Calculated properties

- Mn₂CaO₄ marokite: r2SCAN+U largest atomic magnetic moment 3.30 Bohr magnetons, magnetisation μ_0M 0.00 T, lowest energy among non-FM spin configurations, referenced to FM -32.6 meV per magnetic atom; vs expt.: ordered moment 3.6 μB (orthorhombic, for Mn, 4.2 K)
- hafnium iridium boride (Hf₂IrB₂) [P4/mbm, #127]: DFT-r2SCAN formation enthalpy -0.99 eV atom⁻¹
- PtBS [P2₁/c, #14]: DFT-r2SCAN formation enthalpy -0.33 eV atom⁻¹
- La₂CBr₂ [P-3m1, #164], compare: mixture: RPBE volume calculated with the RPBE functional 33.89 Å³ per atom, RPBE enthalpy of formation ΔH_f at 0 K -1.171 eV atom⁻¹
- Pd(BF4)F3 [P2/c]: DFT-r2SCAN (remark: the magnetic order is undecided) largest atomic magnetic moment 0.26 Bohr magnetons, magnetisation μ_0M 0.05 T, magnitude of the spin polarisation of the Fermi-level density of states 67 %, lowest energy among non-FM spin configurations, referenced to FM 0.0 meV per magnetic atom
- rhombohedral WLaN₃: r2SCANh calculated VBM–CBM gap 2.09 eV; vs expt.: band gap 1.2 eV (powder)
- potassium palladium bromide (K₂PdBr₅) [P4/mmm, #123]: TASK calculated E_g^dir − E_g (TASK) 0.01 eV
- silver bismuth telluride (AgBiTe₂) [Fd-3m, #227]: r2SCAN+rVV10 net magnetic moment μ 0.00 μB per atom
- RbSnBr3 [Pnma]: r2SCAN+rVV10 relative mass loss Δm/m_0 for the first Br removal step 12.0 %
- TiBeAs [P4/nmm]: DFT-r2SCAN net magnetic moment μ 0.00 μB per atom
- ThPa₈Co₆ intermetallic [R-3, #148]: DFT-r2SCAN K_0 127 GPa
- lithium magnesium rhodium chloride (LiMgRhCl₆) [P2/c, #13]: DFT-r2SCAN formation enthalpy -1.56 eV atom⁻¹
- zinc cobalt sulfide (ZnCo₂S₄) [Pnma, #62]: DFT-r2SCAN first-step O₂ uptake by mass 20.5 %
- Mn3CuN [P4/mmm]: DFT-r2SCAN formation enthalpy -0.29 eV atom⁻¹
- beryllium vanadium fluoride (Be₂V₃F₁₃) [R-3m, #166]: r2SCAN+U calculated VBM–CBM gap 1.66 eV
- Ni₃Nb₃Si₂B [P-62m, #189]: DFT-PBE mass density 7.46 g/cm^3, formation energy with respect to competing phases 169 meV atom⁻¹, atomization energy per atom 6.15 eV atom⁻¹, DOS at E_F 1.08 per eV per atom